Calculated properties

With GGA-PBEsol, we obtain for ZrGeO4 in I41/amd a ΘD (elastic) of 582.7 K.

Calculations on Sn in Fmmm with SCAN yield a volume of 27.1 Å³/atom. Measurements on Sn (I41/amd) find a volume of 27.06 Å³/atom (298 K, diffraction).

With GGA-PBEsol, we obtain for CdScInO4 in Imma a total (electronic + ionic) dielectric constant of 13.8.

With GW (G₀W₀@HSE06), we obtain for NaAg3SnSe4 in P-43m a calculated Eg of 1.69 eV.

With MACE-MPA-0+D3(BJ) (machine-learned potential), we obtain for kesterite-type Cu2ZnGeS4 (+3% biaxial strain in the (110) plane, other dimensions held) a frequency of the lowest Γ-point optical mode (negative values denote imaginary frequencies) of 78.63 cm⁻¹.

Calculations on Heusler Co2MnSb in Fm-3m (at 3 GPa) with HSE yield a volume of 13.2 Å³/atom.

With r²SCAN, we obtain for Al3As2Sb in P3m1 (at 4 GPa) a frequency of the lowest Γ-point optical mode (negative values denote imaginary frequencies) of 36.47 cm⁻¹, a direction-averaged lattice contribution to the thermal conductivity at 300 K of 30.21 W m-1 K-1, a phonon thermal conductivity κph in the plane normal to c at 300 K of 37.07 W m-1 K-1 and an average lattice thermal conductivity of the isotopically pure crystal at 300 K of 30.44 W m-1 K-1.

With r2SCAN+SOC, we obtain for Mo2N in Pmmn a density of electronic states g(E) within roughly 0.2 eV on either side of the Fermi level of 0.350 states/eV per atom.

With HSE, we obtain for BaMgAlSn2 in I-4m2 a volume of 28.3 Å³/atom.

Calculations on MgSrPdAg in R3m with SevenNet-0 (machine-learned potential) yield a c44 of 14.17 GPa, a Poisson's ratio (Hill) of 0.314, a longitudinal acoustic velocity (polycrystalline average) of 3.545 km s⁻¹, a transverse elastic wave velocity in the polycrystal of 1.847 km s⁻¹ and a ΘD (elastic) of 210.0 K.

Calculations on NbRh2Al in Fm-3m with RPA@r2SCAN yield a formation energy of -0.63 eV atom⁻¹.

With GGA-PBEsol, we obtain for Ba3Ti2S7 in I4/mmm a volume of 23.3 Å³/atom.

With PET-OMat-S (machine-learned potential), we obtain for GaAl3PAs3 in Cm a formation energy of -0.47 eV atom⁻¹.

Calculations on Sc6SiGeC2 in Fm-3m with HSE yield a longitudinal acoustic velocity (polycrystalline average) of 8.015 km s⁻¹, a transverse elastic wave velocity in the polycrystal of 5.040 km s⁻¹ and a ΘD (elastic) of 639.4 K.

Calculations on FePd2Cu in P4/mmm with MACE-MPA-0 (machine-learned potential) (remark: without LO-TO splitting) yield a highest Γ-point phonon frequency of 229 cm⁻¹.

With PET-OMAD-S (machine-learned potential), we obtain for Zr2AgIn in Pmmm a formation energy of -0.22 eV atom⁻¹.

With SevenNet-0 (machine-learned potential), we obtain for CoNi3Cu2Sn2 in Fmmm (at 3 GPa) a volume of 13.1 Å³/atom.

Calculations on MoIr2Zn in Cmmm with HSE yield a calculated Eg of 0.00 eV.

Calculations on Sn3NO4F3 in R3 (at 5 GPa) with PET-OMAD-S (machine-learned potential) yield a volume of 14.1 Å³/atom.

With TASK, we obtain for Cu3PSSe3 in Cm a calculated smallest valence-to-conduction band gap at the same k-point of 0.902 eV.

Calculations on LaLuCu2O2Se2 in P4mm (-1.6% uniaxial strain along [100]) with GGA-PBEsol (remark: without LO-TO splitting) yield a highest Γ-point phonon frequency of 501 cm⁻¹.

Calculations on Na2PtI6 in R-3 (-3% uniaxial strain along [11-20]) with rVV10 yield a frequency of the lowest Γ-point optical mode (negative values denote imaginary frequencies) of 35.34 cm⁻¹.

With DFT-LDA, we obtain for Mo2Si in P-3m1 a volume of 14.2 Å³/atom.

With r²SCAN, we obtain for ZnS in R3m (on the lattice of ZnSe) a mean nearest-neighbour distance of 2.451 Å and a mean S-site bond distance (CN = 4) of 2.454 Å.